CF5NS2 in P-1 by PBEsol+D3 → mean atomic volume 13.0 Å³ per atom [expt.: volume = 15.72 Å³/atom (diffraction)]
Li4Ag in #87 by SOGGA → heat of formation -0.08 eV/atom